Calculated properties

formula  symmetry  functional  computed band gap [eV]  expt.
ordered CuCd$_{0.5}$Zn$_{1.5}$GaS$_4$  P1, no. 1  r²SCAN  1.63  -
CuIn3P2Te2  P-4m2  HSE  0.79  -
RbLuCdTe$_3$  Cmcm, no. 63  HSE  2.18  -
sphalerite ZnSe  -  evGW0  2.93  band gap 2.6 eV (cubic)
KBa$_3$Bi$_4$O$_{12}$  Pmm2, no. 25  r2SCAN+rVV10  0.00  -
tetradymite-type Bi$_2$Te$_2$Se  -  HSE  0.71  band gap 0.26 eV (tetradymite, rhombohedral, powder, 300 K, diffuse reflectance FT-IR)
Ba$_5$CrN$_5$  C2/m, no. 12  DD-r2SCANH with spin-orbit coupling  0.53  -
TlSb$_3$S$_5$  P2$_1$/c, no. 14  HSE  2.12  -
RbNbCl6  C2/c  HSE  3.31  -
O3-NaScO$_2$  -  an optimally tuned hybrid  6.89  -
CuBSeS  Cc, no. 9  HSE  2.36  -
beta-Li3TaO4  C2/c  HSE  6.30  smallest direct gap 4.85 eV (diffuse reflectance)